{"formula": "3R delafossite CuYO2", "case": "(10-10) face, film thickness 5.1 Å", "xc": "PET-MAD-S 1.6 (machine-learned potential)", "surface energy [J/m2]": 2.01}
{"formula": "melilite-type CuBa2Ge2O7", "case": "(100) face, film thickness 12.7 Å", "xc": "PBEsol", "remark": "doubtful: two programs disagree under PBEsol", "magnetic moment per atom [μB/atom]": 0.08}
{"formula": "Sn2Ir2Zn", "sg": "P-3m1", "case": "(0001) face, film thickness 11.0 Å", "xc": "HSE06", "D(E) averaged from about 0.2 eV below to about 0.2 eV above E_F [states/eV per atom]": 0.301}
{"formula": "RuLi5O4", "sg": "C2/m", "xc": "r²SCAN", "maximum spin magnetic moment on a single atom [μB]": 2.267}
{"formula": "Zn2CaRb2SeS3", "sg": "Cm", "xc": "r²SCAN+D4", "remark": "doubtful", "harmonic average of the effective mass of holes over crystal directions [m_e]": 0.765}
{"formula": "Ag4La5", "sg": "C2/m", "case": "(010) face, film thickness 8.0 Å", "xc": "PBEsol", "surface energy [J/m2]": 0.88}
{"formula": "GaSc2YN4", "sg": "Pm", "case": "magnesium on the scandium site (MgSc) (site 2 of 2), on 1 of 8 sublattice sites", "xc": "r²SCAN+rVV10", "energy of substitution [eV]": 3.76}
{"formula": "SnPd", "case": "(110) thin film, approximately 10 Å thick, with Si on the outermost Sn sites", "xc": "rev-vdW-DF2", "work function [eV]": 4.54}
{"formula": "CaO", "sg": "P63/mmc", "case": "(10-10) face, film thickness 10.3 Å", "xc": "HSE06", "E_vac − E_CBM [eV]": 1.09, "observed": "CaO (Fm-3m): electron affinity 1 eV"}
{"formula": "fluorite-type NiSi2", "case": "(311) face, film thickness 4.9 Å", "xc": "PBEsol", "work function [eV]": 4.85, "observed": "NiSi2 (Fm-3m): work function 5.03 eV"}
{"formula": "La2Si2O7", "sg": "P43212", "xc": "SevenNet-0 (machine-learned potential)", "atomic volume [Å3/atom]": 14.2, "observed": "La2Si2O7 (P-1): volume 13.17 Å³/atom (diffraction)"}
{"formula": "CaCu2As2", "sg": "P4/nmm", "case": "(100) surface, 8.2 Å film", "xc": "PBEsol", "D(E) averaged from about 0.2 eV below to about 0.2 eV above E_F [states/eV per atom]": 0.463}
{"formula": "AlGaMn", "sg": "P42/mmc", "case": "neutral gallium on the manganese site (GaMn), supercell of 24 atoms", "xc": "PBEsol", "D(E) averaged from about 0.4 eV below to about 0.4 eV above E_F [states/eV per atom]": 0.525, "spin polarisation in the vicinity of the Fermi level [%]": 1.94, "M_tot per cell [μB]": 5.219, "maximum spin magnetic moment on a single atom [μB]": 1.271}
{"formula": "Tl3SbAs2Te6", "sg": "C2/m", "xc": "rSCAN", "electron effective mass m* [m_e]": 0.10}
{"formula": "Pd4La2P3", "sg": "C2", "case": "neutral palladium vacancy defect (VPd) (4-fold site), supercell of 36 atoms", "xc": "r²SCAN", "average outward displacement of the defect's nearest neighbors [Å]": 0.022, "max. displacement of host atoms [Å]": 0.073}
{"formula": "ScNa2SbSe4", "sg": "P2/m", "case": "tin on the antimony site (SnSb), on 1 of 4 sublattice sites", "xc": "r²SCANh", "computed width of the largest electronic gap close to E_F [eV]": 1.347, "computed occupied-unoccupied gap [eV]": 0.000}
{"formula": "LaCu2GaSn", "sg": "P4/nmm", "case": "neutral Ga-on-Sn antisite, 30-atom cell, from the pure elements", "xc": "r²SCAN", "ΔE_f [eV]": 0.08}
{"formula": "VPO4F", "sg": "C2/c", "xc": "Hartree-Fock", "computed occupied-unoccupied gap [eV]": 12.62}
{"formula": "CuAg2Mg", "case": "(100) thin film, thickness ≈ 10 Å, indexed as {110} in the underlying tetragonal cell", "xc": "HSE06", "D(E) averaged from about 0.2 eV below to about 0.2 eV above E_F [states/eV per atom]": 0.290}
{"formula": "TiO", "sg": "P-62m", "case": "Lu substituting for Ti (3-fold site), 1 in 18", "xc": "r²SCAN+SOC", "D(E) averaged from about 0.4 eV below to about 0.4 eV above E_F [states/eV per atom]": 0.136}
{"formula": "NiPdPt2Fe6", "sg": "P4mm", "case": "ruthenium on the iron site (RuFe) (site 1 of 6), 16.7% Ru doping", "xc": "BLYP", "D(E) averaged from about 0.4 eV below to about 0.4 eV above E_F [states/eV per atom]": 1.082, "spin polarisation in the vicinity of the Fermi level [%]": -41.01, "M_tot per cell [μB]": 14.53, "maximum spin magnetic moment on a single atom [μB]": 2.936}
{"formula": "ZrGeSSe3", "sg": "Cmc21", "case": "two-dimensional structure, 1 monolayer", "xc": "rev-vdW-DF2", "remark": "doubtful: it includes the strain energy of another functional's geometry", "heat of formation [eV atom⁻¹]": -0.78}
{"formula": "ScYCS", "sg": "P63mc", "xc": "HSE06", "computed min. direct gap [eV]": 1.187}
{"formula": "Ca2Cu3Zn", "sg": "Fmmm", "case": "neutral Zn-on-Cu antisite (site 1 of 2), 36-atom cell, from the pure elements", "xc": "PBEsol", "ΔE_f [eV]": -0.27}